## Al1 N3 Sc2 [Immm], (001) slab, thickness t = 4.6 Å
MACE-MPA-0 (machine-learned potential) results
surface energy: 2.76 J/m2

## Al2 N4 Sc1 Y1 [Pmmm]
r2SCAN meta-GGA results
hole mass (harmonic mean over directions): 0.391 m_e

## Co1 S1 Sb1 [P2₁3], (001) slab, thickness t = 8.8 Å
HSE06 hybrid DFT results
remark: doubtful: the step to a band edge, which was taken from another method's bands, may not hold here
calculated band gap: 1.12 eV
experiment: bulk Co1 S1 Sb1 (Pbca): band gap 0.69 eV (polycrystal, Arrhenius slope of the intrinsic resistivity above 700 K)

## ordered K₂Se₀.₇₅S₀.₂₅ [Pm3̄m]
GGA-PBE results
transverse speed of sound in a polycrystal: 2.019 km/s
elastic Debye temperature: 199.5 K

## ilmenite-type NaNbO₃, (101̄1) slab, thickness t = 8.9 Å
SevenNet-l3i5 (machine-learned potential) results
surface energy: 0.62 J/m2

## ordered Si₀.₅Ge₀.₅ [Pmma]
GGA-PBE results
volume: 22.0 Å³/atom

## Pt2 Si1 [P6̄2m], (101̄0) slab, thickness t = 22.5 Å
PET-OMat-S (machine-learned potential) results
remark: doubtful: the cells may differ in a second way, such as a distortion that only some of them made, so their differences needn't come from the stated change
surface energy: 1.36 J/m2

## ordered Ga₀.₅Al₀.₅N [P3m1], Liᵢ[0], 36-site supercell
GGA-PBEsol results
calculated widest gap near the Fermi level: 2.752 eV
calculated gap between filled and empty levels: 0.000 eV